First-principles data

- TaMoN (space group P4/nmm): PBEsol basal-plane ρe-ph at 300 K 8.242 uOhm cm, phonon-limited electrical resistivity ρc at 300 K 48.55 uOhm cm, λe-ph 0.393, electron mean free path (EMFP) at 300 K 16.00 nm
- Al₃Au₂Y (space group P6/mmm): r2SCAN basal-plane ρe-ph at 300 K 15.43 uOhm cm, phonon-limited electrical resistivity ρc at 300 K 13.58 uOhm cm, λe-ph 0.402, electron mean free path (EMFP) at 300 K 12.07 nm
- Al₇Ba₂Si (space group P4̄m2): r2SCAN basal-plane ρe-ph at 300 K 21.55 uOhm cm, phonon-limited electrical resistivity ρc at 300 K 279.1 uOhm cm, λe-ph 0.451, electron mean free path (EMFP) at 300 K 7.744 nm
- Zr4AlGa (space group I422): r2SCAN basal-plane ρe-ph at 300 K 54.85 uOhm cm, phonon-limited electrical resistivity ρc at 300 K 31.39 uOhm cm, λe-ph 0.470, electron mean free path (EMFP) at 300 K 3.597 nm
- α-Ti₃C₂Si: PBEsol basal-plane ρe-ph at 300 K 14.12 uOhm cm, phonon-limited electrical resistivity ρc at 300 K 19.43 uOhm cm, λe-ph 0.282, electron mean free path (EMFP) at 300 K 10.98 nm [experimental value: resistivity = 22 μΩ cm (295 K), resistivity = 22.2 μΩ cm (ceramic)]
- Pd₂Zr₃Hf (space group P4mm): r2SCAN basal-plane ρe-ph at 300 K 19.80 uOhm cm, phonon-limited electrical resistivity ρc at 300 K 27.31 uOhm cm, λe-ph 0.412, electron mean free path (EMFP) at 300 K 7.327 nm
- Ti6LiAs2 (space group P-62m): r2SCAN basal-plane ρe-ph at 300 K 180.4 uOhm cm, phonon-limited electrical resistivity ρc at 300 K 61.19 uOhm cm, λe-ph 0.579, electron mean free path (EMFP) at 300 K 1.582 nm
- AlInCu₂Ni₂Ti₂ (space group P4̄m2), at the lattice parameters of Ti₂Pt₂Cu₂InAl: r2SCAN basal-plane ρe-ph at 300 K 49.62 uOhm cm, phonon-limited electrical resistivity ρc at 300 K 63.52 uOhm cm, λe-ph 0.375, electron mean free path (EMFP) at 300 K 3.784 nm